We ran rev-vdW-DF2 on cadmium(II) telluride (CdTe) in #166 and found that its density ρ is 6.115 g/cc, its mean distance to the closest neighbouring atom is 2.857 Å, its unit cell dimension a is 4.639 Å, its cell parameter along the c axis is 20.98 Å and its average nearest-neighbor distance at the 4-coordinate Cd site is 2.902 Å. As measured, CdTe (cubic, F-43m) has a density of 5.86 g/cm³.
We ran PET-OMat-S (machine-learned potential) on GeTa2Se4 in #12 and found that its softest optical mode frequency at q = 0 (negative if unstable) is 56.35 cm⁻¹.
We ran AM05 on Fe7Sn in #139 and found that its magnetic moment per atom is 1.92 Bohr magnetons per atom.
We ran PBEsol on Sr2AlNbO6 in Fm-3m (+1.5% biaxial strain in the (111) plane) and found that its calculated minimum direct band gap is 2.924 eV.
When Pb4Zr3O10 in #139 is calculated with MACE-MPA-0 (machine-learned potential), the volume is 15.4 Å³ per atom.
We ran r2SCAN on corundum-type gallium sesquioxide (+4.5% [11-20]/[1-100] shear strain) and found that its strong-absorption onset (α = 10 μm⁻¹) is 4.820 eV, its R(589 nm) is 11.03 %, its refractive index at 589 nm is 1.995, its k (589 nm) is 0.000, its refractive index at 193 nm is 2.257 and its k (193 nm) is 0.303. Experimentally, Ga2O3 (R-3c) has a refractive index of 2.01 (film, 269 nm, at 633 nm, spectroscopic ellipsometry).
We ran PBEsol on CsLiOsO4 in I-4 (remark: doubtful) and found that its static dielectric constant κ is 5.6.
We ran HSE06+BSE on zinc blende gallium mononitride and found that its BSE refractive index at 589 nm is 2.555. In experiments on GaN (F-43m), the refractive index is 2.312 (cubic, extrapolated to infinite wavelength).
When CuZnInO3 in #156 is calculated with r²SCAN+rVV10, the DOS near EF (about ±0.2 eV) is 0.815 states/eV per atom.
We ran PBEsol on ZnAl2SiN4 in #121 (lattice parameters set to ZnAl2GeN4 values) and found that its elastic stiffness c33 is 264.6 GPa, its elastic stiffness c44 is 165.3 GPa, its isotropic Poisson ratio (VRH) is 0.217, its longitudinal sound velocity vl (polycrystalline) is 9.133 km s⁻¹, its polycrystalline shear wave velocity is 5.490 km s⁻¹ and its elastic-constant Debye temperature TD is 816.0 K.
We ran PBEsol on Ca2TaHfO6 in #146 and found that its volume is 12.6 Å³ per atom.
When Y2Cu2In in #127 is calculated with PET-OMat-S (machine-learned potential), the volume is 21.2 Å³ per atom.